Simulation summary

Within PBE0, AlF6Tl (P4_122, no. 91) is found to have a calculated least direct gap of 5.84 eV, a calculated band gap with spin-orbit coupling of 5.82 eV, a density of 3.82 g/cm³ and an energy above competing phases of 26 meV/atom. Nb3Rb2Tc3Te6 (P-6, no. 174) was studied in HSE06 hybrid DFT, where its calculated least direct gap equals 1.08 eV. AsBe2CaP (P3m1, no. 156) was studied in HSE06 hybrid DFT, where its calculated least direct gap equals 2.08 eV. I4O3W2 (C2/m, no. 12) was studied in HSE06+D3, where its calculated least direct gap equals 0.40 eV, its density equals 6.54 g/cm³ and its energy above competing phases equals 43 meV/atom. Within HSE06 hybrid DFT, Ag2BiSbSe4 (Imma) is found to have a calculated least direct gap of 1.47 eV. Within HSE06 hybrid DFT, CoMnS2 (I-42d, no. 122) is found to have a calculated least direct gap of 2.67 eV. Within HSEsol, Rb2CuAuBr6 (P21/c) is found to have a calculated least direct gap of 1.48 eV, a calculated band gap with spin-orbit coupling of 1.48 eV, a density of 4.73 g/cm³ and an energy above competing phases of 4 meV/atom. F6FeRb2Tl (Fm-3m, no. 225) was studied in r2SCAN+U, where its calculated least direct gap equals 2.73 eV. Within HSEsol, RbInSnCl6 (Pna21) is found to have a calculated least direct gap of 4.07 eV, a calculated band gap with spin-orbit coupling of 4.07 eV, a density of 2.93 g/cm³ and an energy above competing phases of 23 meV/atom. Within HSE06 hybrid DFT, perovskite neodymium scandium oxide (remark: 4f levels left out) is found to have a calculated least direct gap of 6.15 eV. Experimentally, NdScO3 (Pnma) has a band gap of 5.52 eV (film, ellipsometry). alpha-diboron trioxide (P3_121, no. 152) (nonmagnetic calculation) was studied in r2SCAN+rVV10, where its calculated least direct gap equals 7.64 eV. Within HSE06 hybrid DFT, MgO4ScV (Imma, no. 74) is found to have a calculated least direct gap of 3.12 eV.